PBEsol gives tetragonal Sn2Ni2Sr [I4/mmm] a density of states within about 0.2 eV of the Fermi level of 0.652 states/eV per atom.
LDA predicts that monoclinic CoHf2Si2 [C2/m] (+3% biaxial strain in the (001) plane) has a density of states within about 0.2 eV of the Fermi level of 0.689 states/eV per atom.
PBEsol gives spinel GeFe2O4 (-2% biaxial strain in the (111) plane) a volume of 10.2 Å³ per atom. As measured, unstrained GeFe2O4 (Fd-3m) has a volume of 10.63 Å³/atom (diffraction).
LDA gives tetragonal Co4MoHf5 [P4/mmm] a calculated band gap of 0.00 eV.
PET-OMat-S (machine-learned potential) gives tetragonal AlMgYLa [P4mm] (remark: without LO-TO splitting) a highest zone-center phonon frequency of 212 cm⁻¹.
r²SCAN predicts that tetragonal ordered Mg0.4Cd0.2Zn0.4Se [I-4m2] has a calculated smallest direct gap of 2.128 eV.
HSE06+D3(BJ) gives monoclinic C5H4N2O2 [P2_1/m] (at 1 GPa) a volume of 9.3 Å³ per atom. In the lab, C5H4N2O2 (P21/m) at ambient pressure shows a volume of 10.17 Å³/atom (293 K, diffraction).
HSE06 gives tetragonal TaSrNO2 [P4mm] a formation energy of -2.45 eV per atom.